Computed values

Task: estimate the optB88-vdW+U result for Sr6AlFeO2 (Fm-3m).
Answer: magnetic moment 0.2 μB per atom

Q: What does r²SCAN give for zinc telluride (P6$_{4}$22) (shear strain of +2.25% between the [0001] and [1$\bar{1}$00] directions) (remark: without LO-TO splitting)?
A: The highest zone-center phonon is 194 cm⁻¹.
Experimentally, unstrained ZnTe (F-43m) has a highest zone-centre phonon of 176.8 cm⁻¹ (inelastic neutron scattering at room temperature).

Q: What does HSE give for SrCaCdAsSb (Cmc2$_{1}$) (+1% axial strain in the [100] direction)?
A: The lowest optical phonon at the zone centre (negative if imaginary) is 50.86 cm⁻¹.

Q: What does GGA-PBEsol give for NbTi$_{2}$C$_{2}$N (Amm2)?
A: The bulk modulus is 257 GPa.

Q: What does GW (G₀W₀@r2SCAN) give for CuAl$_{2}$AsSe$_{2}$ (I$\bar{4}$m2)?
A: The calculated smallest direct gap is 1.537 eV.

Task: estimate the HSE result for Nb4Rh (I4/m).
Answer: volume 17 Å³ per atom

Q: What does GGA-PBEsol give for MoRu$_{7}$ (Fmm2)?
A: The volume is 14 Å³ per atom.

Task: estimate the LDA result for Hg$_{3}$Mg$_{4}$Se$_{7}$ (R3) (remark: doubtful: it includes the strain energy of another functional's geometry).
Answer: formation energy -0.8 eV per atom

Task: estimate the r²SCAN result for Mg$_{2}$PbSnS$_{4}$ (P2/m).
Answer: mean distance from Mg to its 6 nearest neighbours 2.662 Å

Q: What does PET-OMAD-S (machine-learned potential) give for WMo$_{2}$Ta (P4/mmm)?
A: The bulk modulus is 248 GPa.

Q: What does GGA-PBEsol give for Sr$_{4}$MgCdP$_{2}$As$_{2}$ (Pm)?
A: The lowest optical phonon at the zone centre (negative if imaginary) is 52.62 cm⁻¹.

Q: What does optB88-vdW give for Cd$_{4}$S$_{2}$SeTe (Cm) (remark: doubtful: the gap is so narrow that the bands may be inverted)?
A: The electron effective mass is 0.06 electron masses.

Q: What does r²SCAN give for Nb$_{3}$PtN (Pmmm)?
A: The density is 10.91 g/cm³, the mean distance to the nearest neighbour is 2.282 Å, the lattice constant a is 2.965 Å, the lattice constant b is 4.252 Å, the lattice constant c is 5.889 Å and the mean distance from the Nb site to its 2 nearest neighbours is 2.117 Å.

Q: What does sX-LDA give for HfSeTe (P3m1) (under an applied pressure of 3 GPa)?
A: The density of states within about 0.2 eV of the Fermi level is 0.214 states/eV per atom.

Task: estimate the GGA-PBEsol result for CdTiTeO$_{6}$ (P312).
Answer: volume 12 Å³ per atom

Q: What does GGA-PBEsol give for Na2HfSeO6 (R-3) (on the lattice of Na2HfTeO6)?
A: The lowest optical phonon at the zone centre (negative if imaginary) is 59.38 cm⁻¹.